PBEsol gives iron cobalt boride (FeCoB$_2$) [P2$_1$/m, no. 11] (+3% uniaxial strain parallel to [100]) a total magnetic moment per atom of 0.25 μB per atom. r2SCAN gives the Pt-Fe-Ni-Al compound PtFeNiAl [F$\bar{4}$3m, no. 216] a total magnetic moment per atom of 0.90 μB per atom. PBEsol gives MnGe$_3$Se$_3$Te [P4/mmm, no. 123] (remark: not the ground state) a total magnetic moment per atom of 0.62 μB per atom. PBEsol gives lanthanum titanium gallium oxide (La$_2$TiGaO$_6$) [P4/mmm, no. 123] (20 GPa) a total magnetic moment per atom of 0.06 μB per atom. PBEsol predicts that CuAl2-type CrSb$_2$ [I4/mcm, no. 140] (ferromagnetically ordered) has a total magnetic moment per atom of 0.63 μB per atom. Measurements on CrSb2 (I4/mcm) find a saturation moment per atom of 0.4 μB (saturation moment). WC gives the Ta-Mn-Ni-Al compound TaMnNiAl [F$\bar{4}$3m, no. 216] (cell parameters taken from TaMnIrAl) a total magnetic moment per atom of 0.00 μB per atom. HSEsol predicts that Sr$_4$MoWCr$_2$O$_{12}$ [I4/mmm, no. 139] (remark: not the ground state; doubtful) has a total magnetic moment per atom of 0.24 μB per atom. PBEsol gives a 2D sheet of chromium chloride (CrCl$_3$) (+3% in-plane biaxial strain) a total magnetic moment per atom of 0.75 μB per atom. RPBE gives manganese bismuth iodide (Mn$_2$BiI) [P3m1, no. 156] a total magnetic moment per atom of 0.00 μB per atom. revTPSS gives ordered MnS$_{0.5}$Te$_{0.5}$ [R3m, no. 160] ([0001], [11$\bar{2}$0] shear strain component = +1.5%) a total magnetic moment per atom of 2.46 μB per atom. PBE predicts that Ni3Fe [Pmmn] (+3% biaxial strain in the (001) plane) has a total magnetic moment per atom of 1.17 μB per atom. When unstrained Fe0.25Ni0.75 (Pm-3m) is measured, the saturation moment per atom is 1.22 μB (single crystal, 300 K, atomically ordered, volume magnetization). PBEsol gives CoPt2NiAl4 [I4mm] (-1% biaxial strain in the (001) plane) a total magnetic moment per atom of 0.03 μB per atom. PBE gives calcium titanium manganese oxide (Ca$_2$TiMnO$_6$) [P4/mmm, no. 123] (cell parameters taken from Sr$_2$TiMnO$_6$) a total magnetic moment per atom of 0.30 μB per atom. PBE gives scandium cobalt phosphide (ScCo$_3$P$_2$) [P6/mmm, no. 191] a total magnetic moment per atom of 0.03 μB per atom. LDA (VWN) predicts that ordered FeSe$_{0.25}$Te$_{0.75}$ [P4mm, no. 99] has a total magnetic moment per atom of 0.94 μB per atom. LDA gives vanadium platinum telluride (VPtTe$_4$) [P2/m, no. 10] a total magnetic moment per atom of 0.25 μB per atom. revPBE predicts that MnPtCo2 [P4mm] has a total magnetic moment per atom of 1.70 μB per atom. r2SCAN predicts that the Mn-Pt-Ni compound Mn$_2$PtNi [P4/mmm, no. 123] (remark: not the ground state) has a total magnetic moment per atom of 2.24 μB per atom. PBE gives La2FeNiGa4 [Amm2] (+3.6% biaxial strain in the (001) plane, other dimensions held) a total magnetic moment per atom of 0.28 μB per atom. PBE gives half-Heusler MnCuSb (cell parameters taken from MnPtSb) a total magnetic moment per atom of 1.54 μB per atom. r2SCAN gives LiCoGe$_2$O$_6$ [C2/c, no. 15] a total magnetic moment per atom of 0.00 μB per atom. WC gives cubic perovskite SrCrO$_3$ a total magnetic moment per atom of 0.00 μB per atom. PBE gives PdNi [R-3m] (+1.5% biaxial strain in the (0001) plane) a total magnetic moment per atom of 0.53 μB per atom. r2SCAN predicts that Na2MgVF8 [I-4] has a total magnetic moment per atom of 0.08 μB per atom.